Calculated properties

compound; space group; system; experiment; functional; remark; result
ZrPtGe2; Pmn21; -; -; GGA-PBEsol; -; "lattice constant a 4.074 Å; lattice constant b 6.153 Å; lattice constant c 5.540 Å; density 10.32 g/cm³; mean distance to the nearest neighbour 2.585 Å; shortest distance between two atoms 2.528 Å"
Na3SbS4; I-43m; (001) surface, 14.2 Å film; -; r²SCAN; -; surface energy 0.27 J/m²
ZrScBC2; Cmcm; -; -; r²SCAN; -; "density of states within about 0.4 eV of the Fermi level 0.204 states/eV per atom; energy of mixing from Sc2BC2 and Zr2BC2 in the I4/mmm structure -29.63 meV/atom"
C3Si7; Imm2; -; -; r²SCAN; -; volume 13.5 Å³ per atom
GeSi2N4 (010); P21/m; 5.9 Å film; -; HSE06@PBE; -; electron affinity 4.11 eV
InGa2Al2Sb5; R3m; -; -; DFT-LDA; doubtful: it includes the strain energy of another functional's geometry; energy of formation -0.12 eV per atom
AgBiTeCl2; Cmcm; -; -; SevenNet-l3i5+D3(BJ) (machine-learned potential); -; volume 27.8 Å³ per atom
α-SnSe; -; free-standing 2D crystal, 1 layer; SnSe (orthorhombic (GeS-type, Pnma)): electron affinity 4.03 eV ((100) face, photoemission plus optical absorption); optB88-vdW; -; electron affinity 3.48 eV
In2Ga3As5; Imm2; (100) surface, 8.4 Å film; -; GGA-PBE; -; "mean distance to the nearest neighbour 2.520 Å; distance between the film's outermost nuclei 6.987 Å; shortest distance between two atoms 2.466 Å"
CuO; -; (101)-oriented film, about 10 Å thick, with S for the outermost O; -; GGA-PBEsol; -; density of states within about 0.2 eV of the Fermi level 0.474 states/eV per atom
CuPt-ordered InGaSb2; R3m; -; -; DFT-LDA; doubtful: it includes the strain energy of another functional's geometry; energy of formation -0.11 eV per atom
CrAlO2Cl2; Pmm2; -; -; r2SCAN+rVV10; doubtful: it includes the strain energy of another functional's geometry; energy of formation -2.37 eV per atom
ordered Cd0.5Zn0.5Te (11-20); R3m; 4.4 Å film; -; RPBE; -; calculated band gap 2.48 eV
ZnPb2SnO5; P3m1; N substituting for O (site 2 of 5), 1 in 20; -; DFT-LDA; doubtful: the moment doesn't fit the electron count, so bands are partly filled on this k-mesh; "net spin moment of the cell 0.556 μB; largest spin moment on one atom 0.086 μB"
TiSnPtSe6; Cm; -; -; PET-OMat-S+D3(BJ) (machine-learned potential); -; energy of formation -0.59 eV per atom
ordered InSe0.5S0.5; P4/mmm; -; -; r²SCAN; -; "density of states within about 0.4 eV of the Fermi level 0.422 states/eV per atom; highest zone-centre vibration of the computed cell 173.9 cm⁻¹; energy of mixing from InSe and InS in the Fm-3m structure 8.847 meV/atom"